When LaTeCl in P4/nmm is calculated with r2SCAN+rVV10, at 300 K with vibrations, the phonon-corrected volume V at 300 K from the r2SCAN meta-GGA is 28.74 Å³ per atom.
We ran hybrid DFT (HSE06) on Ag4SbSe4Br in I-4 and found that its calculated band gap is 1.04 eV.
When BaSn2Bi2Sb2 in R-3m is calculated with r2SCAN with spin-orbit coupling, the signed inversion gap at the r2SCAN level (positive if normal, negative if inverted) is -0.86 eV.
When alpha-SnSe is calculated with r2SCAN+rVV10, the average volume per atom is 27.2 Å³ per atom. Experimentally, SnSe (Fm-3m) has a volume of 27.27 Å³/atom (diffraction).
When half-Heusler LiCdSb is calculated with DFT (r2SCAN), the formation energy per atom is -0.40 eV atom⁻¹.
We ran r2SCAN+rVV10 on MgGaF3 in R3m and found that its magnetic moment per atom is 0.00 μB/atom.
We ran r2SCAN+U on monoclinic WO2 and found that its maximum magnetic moment on an individual atom is 0.70 μB, its volume magnetization μ0M is 0.00 T and its min(E_non-FM) − EFM is -225 meV per magnetic atom.
We ran DFT (r2SCAN) on gamma′-V2O5 in Pnma and found that its average volume per atom is 13.5 Å³ per atom. When V2O5 (Pmmn) is measured, the volume is 12.65 Å³/atom (diffraction).
When InPO4 in I41/amd is calculated with a calculation of effective masses (r2SCAN on HSE06's structure, without spin-orbit coupling), the mh* along the lightest direction is 2.74 mₑ, the largest principal effective mass of holes is 8.12 mₑ, the energy separation between the highest and second-highest valence bands at the VBM k-point is 0.06 eV, the smallest vertical gap to the next band up among states near the conduction band edge is 1.66 eV and the minimum splitting between the top two valence bands near the VBM is 0.05 eV.
We ran r2SCAN+rVV10 on BiSI in Pmmn and found that its average volume per atom is 35.3 Å³ per atom. Experimentally, BiSI (Pnma) has a volume of 29.62 Å³/atom (diffraction).
When RbNaAl2Se4 in I422 is calculated with DFT (r2SCAN), the electronic contribution to the dielectric constant is 4.64.
We ran r2SCAN+rVV10 on K2TiSe2S in C2/c and found that its magnetic moment per atom is 0.00 μB/atom.
We ran PBE against the same mixture on SrCoSi3 in I4mm (compare: mixture) and found that its PBE energy relative to the mixture of competing phases is 58 meV/atom.
When PtP2H2 in P-3m1 is calculated with r2SCAN+rVV10, the average volume per atom is 13.5 Å³ per atom.
When NbO2F in Cc is calculated with r2SCAN+rVV10, the magnetic moment per atom is 0.00 μB/atom.
We ran r2SCAN+rVV10 on Heusler Pd2ZrAl and found that its calculated band gap is 0.00 eV. When Pd2ZrAl (Fm-3m) is measured, the band gap is 0 eV (Heusler, a metal, no gap).
When InGeSe in R-3m is calculated with G0W0@r2SCAN (with r2SCAN's spin-orbit coupling added), the calculated spin-orbit-corrected G0W0 minimum direct gap is 0.96 eV and the calculated Eg,dir − Eg (G0W0+SOC) is 0.00 eV.
We ran hybrid DFT (HSE06) on LiMgAsO4 in Pnma and found that its formation energy per atom is -2.07 eV atom⁻¹.
When SbOBr in Pbcm is calculated with r2SCAN+rVV10, the average volume per atom is 23.6 Å³ per atom.
We ran DFT (r2SCAN) on CaLaGaO4 in Pnma and found that its formation energy per atom is -3.05 eV atom⁻¹.
When GaSeBr in Pnnm is calculated with HSE06+D3, the calculated band gap is 3.22 eV.
When Mg2In in Pnma is calculated with DFT (r2SCAN), the calculated band gap is 0.00 eV. When Mg2In (P-62m) is measured, the band gap is 0 eV (a metal, no gap).
When Mg2ZnGa2 in Fdd2 is calculated with DFT (PBEsol), the average volume per atom is 18.3 Å³ per atom.
We ran DFT (r2SCAN) on Y5HfCu6Si6 in P-31m and found that its magnetic moment per atom is 0.00 μB/atom.